r2SCAN run on cubic Pd4BiSb12 [Im-3, cubic] finished: net magnetic moment = 0.00 μB/atom
PBE run on LiRhSn4 [I4/mcm] finished: net magnetic moment = 0.00 μB/atom
r2SCAN run on tetragonal Ra3PbO5 [I4/mcm, tetragonal] finished: calculated least direct gap = 0.37 eV
r2SCAN run on trigonal Ba2CdTl3 [P3m1, trigonal] finished: volume = 34.5 Å³/atom
r²SCANh run on orthorhombic LuFeO3 [Pnma] finished: largest atomic moment = 3.93 μB, magnetisation = 0.00 T, lead of parallel spins over the best other order = -210 meV per magnetic atom; vs lab value: saturation magnetisation 0.0119 T (orthoferrite, weak net moment); LuFeO3 (P63cm): ordered moment 2.84 μB (for Fe, 6 K, neutron diffraction)
r2SCAN run on BiUO4 [C2/c] finished: density = 10.22 g/cm³, energy above competing phases = 2 meV/atom, cohesive energy = 5.79 eV/atom
r²SCAN+rVV10 run on orthorhombic KNbS3 [Cmcm, orthorhombic] finished: density = 2.90 g/cm³, energy above competing phases = 39 meV/atom, cohesive energy = 4.64 eV/atom
r2SCAN run on VNiH3 [Cmcm] finished: net magnetic moment = 0.00 μB/atom
r2SCAN run on rhombohedral LiRh6B [R-3, rhombohedral] finished: shear modulus = 73 GPa, Young's modulus = 196 GPa
PBE run on Y2Pt2Bi [P4/mbm] finished: volume = 23.1 Å³/atom
r²SCAN0 run on CsBeF3 [Pnma] finished: volume = 18.1 Å³/atom; vs lab value: volume 18.54 Å³/atom (diffraction)
r2SCAN run on triclinic CsReF6 [P-1, triclinic] finished: formation energy = -2.66 eV/atom
PBE run on LiCrSi2O6 pyroxene [C2/c, monoclinic] finished: calculated band gap = 2.16 eV
r2SCAN run on monoclinic K5Na7O6 [C2, monoclinic] finished: density = 2.44 g/cm³, energy above competing phases = 54 meV/atom, cohesive energy = 2.82 eV/atom
r²SCAN+rVV10 run on KCdHfF7 [Cmcm] finished: calculated band gap = 5.95 eV
PBE run on triclinic Be2(HPO3)(H2PO2)2·H2O [P1, triclinic] finished: density = 1.44 g/cm³, energy above competing phases = 17 meV/atom, cohesive energy = 4.43 eV/atom
r2SCAN run on orthorhombic Ti4Be3Si3 [Amm2, orthorhombic] finished: shear modulus = 102 GPa, Young's modulus = 247 GPa
r2SCAN run on orthorhombic CaYTi2O6 [Imm2, orthorhombic] finished: largest atomic moment = 0.35 μB, magnetisation = 0.10 T, size of the spin polarisation at Fermi level = 89 %, lead of parallel spins over the best other order = 15 meV per magnetic atom
r2SCAN run on MnRuO4 [I41md] finished: density = 6.16 g/cm³, energy above competing phases = 3 meV/atom, cohesive energy = 5.08 eV/atom, states at Fermi level = 0.15 per eV per atom
r²SCAN linear response, Monte Carlo run on orthorhombic MoF3 [Pnma, orthorhombic], transition: Néel finished: Néel temperature by linear response = 136 K; vs lab value: MoF3 (R-3c): Néel temperature 185 K
r2SCAN run on tetragonal YbMnSi [P4/nmm, tetragonal] finished: net magnetic moment = 0.00 μB/atom
PBE run on orthorhombic TlBOF2 [Pnma, orthorhombic] finished: calculated least direct gap = 3.97 eV
PBE run on monoclinic KAg3Se2 [C2/m, monoclinic] finished: formation energy = -0.42 eV/atom
PBE run on tetragonal SrRuO4 [I4_1/a, tetragonal] finished: volume = 15.1 Å³/atom
r2SCAN run on rhombohedral Li7Nd2Te6 [R3m, rhombohedral] (remark: 4f moments left out) finished: net magnetic moment = 0.00 μB/atom
r²SCAN+U run on triclinic ZnMn3O4 [P-1, triclinic] finished: density = 4.51 g/cm³, energy above competing phases = 46 meV/atom
r2SCAN run on tetragonal CaIr2As2 [I4/mmm, tetragonal] finished: density = 10.02 g/cm³, cohesive energy = 5.04 eV/atom, states at Fermi level = 0.36 per eV per atom
r²SCAN+rVV10 run on K2Nb2O5S [P4mm] finished: volume = 15.8 Å³/atom
HSE06 run on monoclinic B2P3 [Pm, monoclinic] finished: calculated band gap = 1.35 eV
r²SCAN+rVV10 run on rhombohedral GdBiBr6 [R3, rhombohedral] (remark: the magnetic order is undecided) finished: largest atomic moment = 6.97 μB, magnetisation = 0.29 T, lead of parallel spins over the best other order = 0.0 meV per magnetic atom
r2SCAN run on NaLi2AlF6 [R3] finished: calculated band gap = 8.75 eV
r2SCAN run on Ga2ReO6 [P42/mnm] finished: calculated band gap = 0.95 eV